1. HfSn3S8 [R-3m], +1.5% biaxial strain in the (0001) plane, other dimensions held: PBE0@PBE calculated VBM–CBM gap 2.30 eV
2. Hg2ZnTe3 [C2], -1% biaxial strain in the (001) plane: PBE0@PBE calculated VBM–CBM gap 1.73 eV
3. HoPtBi [F-43m]: r²SCAN calculated VBM–CBM gap 0.00 eV
4. Nb2SiC [P4/mmm], -2% biaxial strain in the (001) plane: PBE+SOC calculated VBM–CBM gap 0.00 eV
5. ordered Ga₀.₁₂₅Al₀.₈₇₅N [Cm], at 2.5 GPa: GGA-PBEsol calculated VBM–CBM gap 3.86 eV
6. nickel tungsten oxide [P2/c], +1% uniaxial strain along [100]: B3LYP (remark: not the ground state) calculated VBM–CBM gap 3.48 eV; vs experiment: unstrained NiWO4 (monoclinic wolframite, P2/c): band gap 3.0 eV (powder, 300 K, optical absorption)
7. HfOS [P213]: PBE0@PBE calculated VBM–CBM gap 4.77 eV
8. BaCaHf₂O₆ [Pmm2]: GGA-PBEsol calculated VBM–CBM gap 3.69 eV
9. PdSTe [P3m1]: PBE+D3(BJ) calculated VBM–CBM gap 0.00 eV
10. NaLiSO [P3m1], at 10 GPa: GGA-PBE calculated VBM–CBM gap 0.00 eV
11. barium metagermanate [P6₃mc]: HSE06@PBE calculated VBM–CBM gap 5.45 eV
12. moly disulfide, 2D slab, -1.5% uniaxial strain along a shortest lattice vector: HSE calculated VBM–CBM gap 2.24 eV